First-principles data

1. Ni4ZnGa3 in Cmmm: DFT-r2SCAN modulus of elasticity in shear 47 GPa, Young's modulus 130 GPa
2. Li4Fe3CrO8 in C222: r2SCAN+U E_form -2.0 eV/atom
3. anatase TiO2 in I41/amd, (101) surface, on: cation: DFT-r2SCAN E_ads(H2O) on a metal or metalloid ion -0.85 eV, E_ads(NH3) on a metal or metalloid ion -1.07 eV, H2O adsorption energy minus NH3 adsorption energy on a metal/metalloid cation 0.22 eV
4. LiNiN in Pmc2_1, orthorhombic, compare: mixture: DFT-PBEsol PBEsol equilibrium volume 10.40 Å^3/atom, PBEsol formation energy -0.155 eV/atom, largest magnetic moment on any atom in GGA-PBEsol 0.00 μ_B
5. Sc3Hf4N8 in R-3m, rhombohedral: DFT-r2SCAN bulk elastic modulus 214 GPa
6. Mg8Cd15Zn8PtO32 in C2/m, monoclinic: r2SCANh net magnetic moment μ 0.0 μB per atom
7. Ag24Si7BO32 in R3, rhombohedral: DFT-r2SCAN crystallographic density Dx 6.66 g/cc, energy above the lowest-energy combination of other phases 37 meV atom⁻¹, cohesive energy (E_coh) 4.26 eV/atom, density of states at the Fermi level 0.37 per eV per atom
8. Gd4Cr4SiO20 in I4_1/amd, tetragonal, interstitial Cu (Cu_i): DFT-r2SCAN change in cell volume induced by one extra copper atom -1.2 Å³
9. TiNbMo in P3m1, trigonal, (01-12) surface plane: DFT-PBEsol surface energy per unit area 2.5 J/m2
10. VO2 (vanadium dioxide) in P2_1/c, monoclinic: r2SCAN+rVV10 atomic volume 11 Å^3/atom; vs observed: volume 9.79 Å³/atom (diffraction)
11. HgZnTe2 in I-42d: r2SCAN+rVV10 atomic volume 31 Å^3/atom
12. Cu2BeSiTe4 in I-42m, tetragonal: HSEsol calculated smallest direct gap 1.11 eV, crystallographic density Dx 5.72 g/cc, energy above the lowest-energy combination of other phases 16 meV atom⁻¹